Computed values

When beta-WSi$_2$ (+1% uniaxial strain parallel to [1$\bar{1}$00]) is calculated with sX-LDA, the calculated direct band gap is 0.855 eV. When BaZnO$_2$ (space group P3$_1$21) is calculated with HSE06 hybrid DFT, the calculated direct band gap is 3.990 eV. We ran HSE06 hybrid DFT on MgSO4 (space group I-4) and found that its calculated direct band gap is 7.383 eV. When ordered In$_{0.25}$Al$_{0.75}$P$_{0.5}$Sb$_{0.5}$ (space group R3m) ((0001) biaxial strain, ε = +1.5%) is calculated with DFT-LDA, the calculated direct band gap is 0.300 eV. We ran DFT (PBEsol) on CdHfF6 (space group Fm-3m) (on the lattice of ZnHfF6) and found that its calculated direct band gap is 6.665 eV. When InAl$_2$P$_3$ (space group Imm2) (biaxially strained by +2.4% in the (001) plane, cell otherwise fixed) is calculated with HSE06 hybrid DFT, the calculated direct band gap is 2.437 eV. We ran r2SCAN meta-GGA on Ac$_2$SeSBr$_2$ (space group P$\bar{4}$m2) ((001) biaxial strain, ε = +0.5%) and found that its calculated direct band gap is 3.644 eV. When wurtzite SiC (+0.5% uniaxial strain parallel to [11$\bar{2}$0]) is calculated with LDA (VWN), the calculated direct band gap is 3.833 eV. In the lab, unstrained SiC (3C, F-43m) shows a smallest direct gap of 6.0 eV (298 K). We ran HSE06+D3(BJ) on Ga$_3$Al$_3$TeSe$_2$S$_3$ (space group P31m) ((0001) biaxial strain, ε = -2%) and found that its calculated direct band gap is 2.149 eV, its elastic strain energy is 7.756 meV atom⁻¹ and its average of the two in-plane principal stresses (tension taken as positive) is -2.750 GPa. When ordered AlP$_{0.4}$Sb$_{0.6}$ (space group R3m) is calculated with r2SCAN meta-GGA, the calculated direct band gap is 0.770 eV. We ran DD-RSH-CAM on LuLi$_2$GaS$_4$ (space group I$\bar{4}$) and found that its calculated direct band gap is 5.322 eV. We ran HSE06 hybrid DFT on orthorhombic GeSe (+1% [010] uniaxial strain, lateral dimensions fixed) and found that its calculated direct band gap is 1.543 eV. In experiments on unstrained GeSe (Pnma), the smallest direct gap is 1.15 eV (single crystal, room-temperature absorption). When thortveitite-type Sc$_2$Si$_2$O$_7$ ((100) biaxial strain, ε = -1.5%) is calculated with HSE06 hybrid DFT, the calculated direct band gap is 6.725 eV, the elastic strain energy is 4.397 meV atom⁻¹ and the average of the two in-plane principal stresses (tension taken as positive) is -4.101 GPa. We ran HSE06 hybrid DFT on ordered ZrSi$_{0.5}$Ge$_{0.5}$O$_4$ (space group I$\bar{4}$m2) ((110) biaxial strain, ε = +1%) and found that its calculated direct band gap is 6.650 eV. When GaNbO$_4$ (space group C2/m) is calculated with TASK, the calculated direct band gap is 4.806 eV. We ran r2SCAN50 on α-SrSiO3 (space group C2/c) (+1.6% biaxial strain in the (100) plane, other dimensions held) and found that its calculated direct band gap is 9.552 eV. We ran r2SCAN meta-GGA on Pb$_3$Ge$_2$Se$_2$Te$_3$ (space group R3m) (at the lattice parameters of Pb$_3$Sn$_2$Se$_2$Te$_3$) and found that its calculated direct band gap is 1.055 eV. When AgAlSe$_2$ (space group P4$_2$/m) is calculated with HSE06 hybrid DFT, the calculated direct band gap is 3.728 eV. Experiment gives AgAlSe2 (I-42d) a band gap of 2.55 eV. When TiPt$_2$S$_2$Se$_4$ (space group C2/m) is calculated with HSE06+D3(BJ), the calculated direct band gap is 0.548 eV, the VRH shear modulus G is 32.86 GPa, the E$_{Hill}$ is 81.64 GPa and the ν$_{VRH}$ is 0.242. We ran HLE16 on ordered ZnS$_{0.6}$Te$_{0.4}$ (space group C2) (+3% uniaxial strain parallel to [010]) and found that its calculated direct band gap is 2.434 eV. When Au$_2$ZnSiSe$_2$S$_2$ (space group C2) (at the lattice parameters of Ag$_2$ZnSiSe$_2$S$_2$) is calculated with HSE06 hybrid DFT (remark: doubtful: this method may have relaxed the cell to another structure than the given one), the calculated direct band gap is 2.649 eV. When Cu$_2$ZnI$_4$ (space group I$\bar{4}$2m) (-1% uniaxial strain parallel to [100]) is calculated with HSE06 hybrid DFT, the calculated direct band gap is 3.069 eV. In the lab, Cu2ZnI4 (I-42m) shows a band gap of 3.1 eV (film, optical absorption). We ran DFT-LDA on ordered Si$_{0.5}$Ge$_{0.5}$ (space group Cm) (P = 3 GPa) and found that its calculated direct band gap is 0.875 eV. When SrAl$_2$Te$_4$ (space group I422) is calculated with HSE06 hybrid DFT, the calculated direct band gap is 2.332 eV.